Computed values

| Compound | Space group | experiment | Functional | Remark | Result |
|---|---|---|---|---|---|
| Zn₇Be₅Si₆O₂₄ | P1 | - | G0W0 with the Bethe-Salpeter equation (from r²SCAN) | - | calculated optical band gap (G0W0-BSE) 6.30 eV; energy of the lowest-lying direct excitonic state at the G₀W₀+BSE level 6.34 eV |
| Nd₂NI₃ | P1̄ | - | G0W0 with the Bethe-Salpeter equation (from r²SCAN) | 4f levels left out | calculated optical band gap (G0W0-BSE) 3.80 eV; energy of the lowest-lying direct excitonic state at the G₀W₀+BSE level 3.83 eV; calculated exciton binding energy Eb accounted for in the optical band gap 0.47 eV |
| Rb3K(BF4)4 | P21/m | - | G0W0 with the Bethe-Salpeter equation (from r²SCAN) | - | calculated optical band gap (G0W0-BSE) 11.67 eV; calculated exciton binding energy Eb accounted for in the optical band gap 1.80 eV |
| C₂₈H₂O₁₀N₂₈S₄ | P1̄ | - | G0W0 with the Bethe-Salpeter equation (from r²SCAN) | - | calculated optical band gap (G0W0-BSE) 2.85 eV; energy of the lowest-lying direct excitonic state at the G₀W₀+BSE level 2.89 eV; calculated exciton binding energy Eb accounted for in the optical band gap 0.24 eV; binding energy of the lowest-lying singlet exciton with one-shot GW energies 0.24 eV |
| Ac₂NI₃ | C2/m | - | G0W0 with the Bethe-Salpeter equation (from r²SCAN) | estimated for the indirect exciton, with the direct one at 2.10 eV | calculated optical band gap (G0W0-BSE) 1.75 eV |
| CsMgCl₃·6H₂O | C2/c | - | G0W0 with the Bethe-Salpeter equation (from r²SCAN) | - | calculated optical band gap (G0W0-BSE) 7.41 eV; energy of the lowest-lying direct excitonic state at the G₀W₀+BSE level 7.41 eV; calculated exciton binding energy Eb accounted for in the optical band gap 1.13 eV |
| La₄SbO₄I | C2/m | - | G0W0 with the Bethe-Salpeter equation (from r²SCAN) | estimated for the indirect exciton, with the direct one at 1.03 eV | calculated optical band gap (G0W0-BSE) 0.92 eV |
| C₁₆H₈N₄Se | P2₁ | - | G0W0 with the Bethe-Salpeter equation (from r²SCAN) | - | calculated optical band gap (G0W0-BSE) 0.67 eV; energy of the lowest-lying direct excitonic state at the G₀W₀+BSE level 0.69 eV; calculated exciton binding energy Eb accounted for in the optical band gap 0.46 eV |
| palmierite-type Ba₃Nb₂O₈ | - | - | G0W0 with the Bethe-Salpeter equation (from r²SCAN) | - | calculated optical band gap (G0W0-BSE) 5.82 eV; energy of the lowest-lying direct excitonic state at the G₀W₀+BSE level 5.91 eV; calculated exciton binding energy Eb accounted for in the optical band gap 0.89 eV |
| CaBe(CO₃)₂ | Pc | - | G0W0 with the Bethe-Salpeter equation (from r²SCAN) | - | calculated optical band gap (G0W0-BSE) 6.77 eV; energy of the lowest-lying direct excitonic state at the G₀W₀+BSE level 6.77 eV; calculated exciton binding energy Eb accounted for in the optical band gap 2.15 eV |
| CrVO4-type InVO₄ | - | - | G0W0 with the Bethe-Salpeter equation (from r²SCAN) | - | calculated optical band gap (G0W0-BSE) 4.11 eV; energy of the lowest-lying direct excitonic state at the G₀W₀+BSE level 4.11 eV; calculated exciton binding energy Eb accounted for in the optical band gap 1.25 eV |
| cascandite (CaScSi₃O₈(OH)) | - | - | G0W0 with the Bethe-Salpeter equation (from r²SCAN) | - | calculated optical band gap (G0W0-BSE) 7.22 eV; energy of the lowest-lying direct excitonic state at the G₀W₀+BSE level 7.22 eV; calculated exciton binding energy Eb accounted for in the optical band gap 1.72 eV |
| CsIBr₂ | Pnma | - | G0W0 with the Bethe-Salpeter equation (from r²SCAN) | - | calculated optical band gap (G0W0-BSE) 2.67 eV; energy of the lowest-lying direct excitonic state at the G₀W₀+BSE level 2.69 eV; calculated exciton binding energy Eb accounted for in the optical band gap 1.62 eV |
| LiScGeS₄ | Pnma | - | G0W0 with the Bethe-Salpeter equation (from r²SCAN) | - | calculated optical band gap (G0W0-BSE) 2.91 eV; energy of the lowest-lying direct excitonic state at the G₀W₀+BSE level 2.93 eV; calculated exciton binding energy Eb accounted for in the optical band gap 0.38 eV |
| stibiocolumbite (NbSbO₄) | - | band gap 3.12 eV (powder) | G0W0 with the Bethe-Salpeter equation (from r²SCAN) | estimated for the indirect exciton, with the direct one at 3.96 eV | calculated optical band gap (G0W0-BSE) 3.76 eV |
| langasite-type Sr₃Al₃TaSi₂O₁₄ | - | - | G0W0 with the Bethe-Salpeter equation (from r²SCAN) | - | calculated optical band gap (G0W0-BSE) 5.69 eV; energy of the lowest-lying direct excitonic state at the G₀W₀+BSE level 5.73 eV; calculated exciton binding energy Eb accounted for in the optical band gap 1.84 eV |
| double perovskite Ba₂InTaO₆ | - | - | G0W0 with the Bethe-Salpeter equation (from r²SCAN) | - | calculated optical band gap (G0W0-BSE) 5.35 eV; energy of the lowest-lying direct excitonic state at the G₀W₀+BSE level 5.35 eV; calculated exciton binding energy Eb accounted for in the optical band gap 1.08 eV |
| ScGaAl₂O₆ | Pna2₁ | - | G0W0 with the Bethe-Salpeter equation (from r²SCAN) | - | calculated optical band gap (G0W0-BSE) 6.23 eV; energy of the lowest-lying direct excitonic state at the G₀W₀+BSE level 6.23 eV; calculated exciton binding energy Eb accounted for in the optical band gap 0.77 eV |
| calcite-type AlBO₃ | - | - | G0W0 with the Bethe-Salpeter equation (from r²SCAN) | estimated for the indirect exciton, with the direct one at 8.28 eV | calculated optical band gap (G0W0-BSE) 8.14 eV |
| Mg₂BeSi₃N₆ | Pna2₁ | - | G0W0 with the Bethe-Salpeter equation (from r²SCAN) | estimated for the indirect exciton, with the direct one at 6.80 eV | calculated optical band gap (G0W0-BSE) 6.33 eV |
| HfZrO4 | P-4m2 | - | G0W0 with the Bethe-Salpeter equation (from r²SCAN) | estimated for the indirect exciton, with the direct one at 5.99 eV | calculated optical band gap (G0W0-BSE) 5.91 eV |
| BaMo₃O₁₀ | P2₁/c | - | G0W0 with the Bethe-Salpeter equation (from r²SCAN) | - | calculated optical band gap (G0W0-BSE) 3.47 eV; energy of the lowest-lying direct excitonic state at the G₀W₀+BSE level 3.50 eV; calculated exciton binding energy Eb accounted for in the optical band gap 0.92 eV |
| CaNbO₂N | Pmc2₁ | CaNbO2N (alloy, Pnma): band gap 2.1 eV (optical absorption edge) | G0W0 with the Bethe-Salpeter equation (from r²SCAN) | - | calculated optical band gap (G0W0-BSE) 2.70 eV; energy of the lowest-lying direct excitonic state at the G₀W₀+BSE level 2.70 eV; calculated exciton binding energy Eb accounted for in the optical band gap 0.27 eV |
| C₅H₅N₃S₃ | C2/c | - | G0W0 with the Bethe-Salpeter equation (from r²SCAN) | - | calculated optical band gap (G0W0-BSE) 2.70 eV; energy of the lowest-lying direct excitonic state at the G₀W₀+BSE level 2.77 eV; calculated exciton binding energy Eb accounted for in the optical band gap 1.55 eV; binding energy of the lowest-lying singlet exciton with one-shot GW energies 1.55 eV |
| Li2InGaSe4 | I-4 | - | G0W0 with the Wannier-Mott model (from r²SCAN) | with the binding by the Wannier-Mott model | calculated optical band gap (G0W0-BSE) 3.35 eV; energy of the lowest-lying direct excitonic state at the G₀W₀+BSE level 3.35 eV |
| SrCdHf₂O₆ | Cmcm | - | G0W0 with the Bethe-Salpeter equation (from r²SCAN) | - | calculated optical band gap (G0W0-BSE) 4.81 eV; energy of the lowest-lying direct excitonic state at the G₀W₀+BSE level 4.81 eV; calculated exciton binding energy Eb accounted for in the optical band gap 0.30 eV |
| BaBe(BF₄)F₃ | P2₁ | - | G0W0 with the Bethe-Salpeter equation (from r²SCAN) | - | calculated optical band gap (G0W0-BSE) 10.81 eV; energy of the lowest-lying direct excitonic state at the G₀W₀+BSE level 10.83 eV; calculated exciton binding energy Eb accounted for in the optical band gap 1.94 eV |
| CsMg(BF₄)₃ | R3c | - | G0W0 with the Bethe-Salpeter equation (from r²SCAN) | - | calculated optical band gap (G0W0-BSE) 11.72 eV; energy of the lowest-lying direct excitonic state at the G₀W₀+BSE level 11.72 eV; calculated exciton binding energy Eb accounted for in the optical band gap 1.78 eV |
| SiO₂ | I4̄2d | SiO2 (amorphous, fused silica): band gap 9.0 eV (298 K) | G0W0 with the Bethe-Salpeter equation (from r²SCAN) | - | calculated optical band gap (G0W0-BSE) 8.47 eV; energy of the lowest-lying direct excitonic state at the G₀W₀+BSE level 8.47 eV; calculated exciton binding energy Eb accounted for in the optical band gap 1.33 eV |
| Rb4NaGeO3(NH)(NH2) | C2/c | - | G0W0 with the Bethe-Salpeter equation (from r²SCAN) | - | calculated optical band gap (G0W0-BSE) 3.76 eV; energy of the lowest-lying direct excitonic state at the G₀W₀+BSE level 3.78 eV; calculated exciton binding energy Eb accounted for in the optical band gap 0.85 eV |
| α-Zn₂SiO₄ | - | band gap 5.4 eV (willemite) | G0W0 with the Bethe-Salpeter equation (from r²SCAN) | - | calculated optical band gap (G0W0-BSE) 5.30 eV; energy of the lowest-lying direct excitonic state at the G₀W₀+BSE level 5.30 eV; calculated exciton binding energy Eb accounted for in the optical band gap 0.59 eV |
| As₂O₃ | Cc | As2O3 (phase not stated): band gap 4.0 eV (approximate value) | G0W0 with the Bethe-Salpeter equation (from r²SCAN) | estimated for the indirect exciton, with the direct one at 5.47 eV | calculated optical band gap (G0W0-BSE) 5.36 eV |